{"formula": "WMoVCrC2", "sg": "P4mm", "case": "on the lattice of NbMoVCrC2", "xc": "PBEsol+DMFT", "largest long-lived d-shell local moment in the paramagnetic state [μ_B]": 0.169, "largest instantaneous d-shell magnetic moment [μ_B]": 1.923, "quasi-particle mass in units of the bare band mass": 1.162}
{"formula": "KLi3TiS4", "sg": "P-43m", "xc": "r²SCAN", "Tr(κL)/3 at 300 K [W/m-K]": 2.172, "κl,avg (300 K, no isotope scattering) [W/m-K]": 2.168}
{"formula": "BaSbO2Cl", "sg": "Cmcm", "xc": "r²SCAN", "mean clamped-ion dielectric constant": 3.764, "direction-averaged n(0)": 1.940}
{"formula": "NaYRuH6", "sg": "F-43m", "xc": "r2SCAN+SOC", "formation energy per atom [eV atom⁻¹]": -0.60}
{"formula": "As3Nb4Rh4Sb", "sg": "P-43m", "xc": "r²SCAN", "formation energy per atom [eV atom⁻¹]": -0.44}
{"formula": "NbRb3Se3Te", "sg": "R3m", "xc": "r²SCAN", "static relative permittivity": 8.2}
{"formula": "Al3As5GaIn", "sg": "R3m", "xc": "r2SCAN+rVV10", "electron band mass [m_0]": 0.10}
{"formula": "InGaSSe", "sg": "P3m1", "case": "+1.5% biaxial strain in the (0001) plane", "xc": "rev-vdW-DF2", "average volume per atom [A^3/atom]": 26.0}
{"formula": "AgMgZn", "sg": "I4mm", "case": "on the lattice of MgRhZn", "xc": "r²SCAN", "in-plane ρλ product [10⁻¹⁶ Ω m²]": 9.220, "ρ0 × λ (∥ c) [10⁻¹⁶ Ω m²]": 13.47}
{"formula": "PtSiTi", "sg": "F-43m", "xc": "HSE", "computed Eg^dir [eV]": 2.665}
{"formula": "CuTi2Sb3", "sg": "P-4m2", "xc": "r2SCAN+SOC", "average volume per atom [A^3/atom]": 19.7, "experiment": "volume = 22.18 Å³/atom (diffraction)"}
{"formula": "Cs2LuAgBr6", "sg": "Fm-3m", "xc": "MACE-MPA-0 (machine-learned potential)", "remark": "without LO-TO splitting", "top zone-centre optical mode [cm^-1]": 174}
{"formula": "In4NP2Sb", "sg": "P-4m2", "xc": "HSE03", "average volume per atom [A^3/atom]": 24.7}
{"formula": "CdSeTe2Zn2", "sg": "P3m1", "xc": "r²SCAN", "formation energy per atom [eV atom⁻¹]": -0.59}
{"formula": "SbSe3Si", "sg": "R-3", "xc": "r²SCAN", "remark": "doubtful: it includes the strain energy of another functional's geometry", "formation energy per atom [eV atom⁻¹]": -0.38}
{"formula": "PSiTa", "sg": "P4/nmm", "xc": "rev-vdW-DF2", "average volume per atom [A^3/atom]": 15.2}
{"formula": "CoHfNiZr", "sg": "Amm2", "xc": "RPA@r2SCAN", "formation energy per atom [eV atom⁻¹]": -0.37}
{"formula": "MgCdZnTeO6", "sg": "R3", "xc": "HSE", "computed Eg^dir [eV]": 3.569, "mh* (harmonic average over directions) [m_0]": 2.556}
{"formula": "BS3Y", "sg": "C2/m", "xc": "r²SCAN", "remark": "without LO-TO splitting", "top zone-centre optical mode [cm^-1]": 680}
{"formula": "GePd6Si2", "sg": "P-62m", "xc": "SevenNet-0 (machine-learned potential)", "remark": "doubtful: it relaxed to a cell whose proportions differ from the given one's by over 8%", "formation energy per atom [eV atom⁻¹]": -0.62}
{"formula": "BaH6Pd", "sg": "R-3m", "xc": "HSE", "ρ_calc [g/cm3]": 4.334, "average nearest-neighbour interatomic distance [Å]": 1.768, "lattice parameter along the a axis [Å]": 5.103, "unit-cell parameter c [Å]": 12.73, "Ba-site bond length averaged over the 12 nearest neighbours [Å]": 2.831}
{"formula": "SbSeZn", "sg": "Pmn2_1", "xc": "r²SCAN", "mean density of states in a window of roughly ±0.2 eV centred on EF [states/eV per atom]": 0.303, "unscreened plasma energy averaged over polarisation directions [eV]": 4.162, "ρ × λ (directional average) [10⁻¹⁶ Ω m²]": 21.86}
{"formula": "LuNaO6Sb2", "sg": "R3", "case": "on the lattice of NaLuBi2O6", "xc": "r2SCAN+D3(BJ)-ATM", "static relative permittivity": 16.7}
{"formula": "CCaNZn", "sg": "P4/nmm", "xc": "GGA-PBEsol", "lowest zone-centre optic mode frequency (negative when imaginary) [cm^-1]": 111.1}
{"formula": "Ir2Nb", "sg": "I4/mmm", "xc": "r²SCAN", "formation energy per atom [eV atom⁻¹]": -0.20}
{"formula": "BrINa4O", "sg": "I4mm", "xc": "HISS", "computed Eg^dir [eV]": 4.245}
{"formula": "AlO4W", "sg": "Cmmm", "case": "+1% biaxial strain in the (001) plane", "xc": "r2SCAN+SOC", "mean density of states in a window of roughly ±0.2 eV centred on EF [states/eV per atom]": 0.171}
{"formula": "zinc-blende BeS", "sg": "F-43m", "case": "-0.5% biaxial strain in the (111) plane", "xc": "r²SCAN", "strain energy Es [meV atom⁻¹]": 0.593, "avg. in-plane stress (+ = tension) [GPa]": -1.204}
{"formula": "MoSi8TiW2", "sg": "Pmmm", "xc": "DFT-LDA", "remark": "doubtful: it includes the strain energy of another functional's geometry", "formation energy per atom [eV atom⁻¹]": -0.49}
{"formula": "CuPdSr2", "sg": "R3m", "xc": "MS0", "average volume per atom [A^3/atom]": 32.4}
{"formula": "LiO6Sc2Ta", "sg": "R3", "xc": "optPBE-vdW", "remark": "doubtful", "electron band mass [m_0]": 3.33}
{"formula": "α-ThSi2-type Ge2La", "sg": "I4_1/amd", "xc": "HSE", "computed energy band gap [eV]": 0.00, "experiment": "band gap = 0 eV (ThSi2 type (tI12), a metal, no gap)"}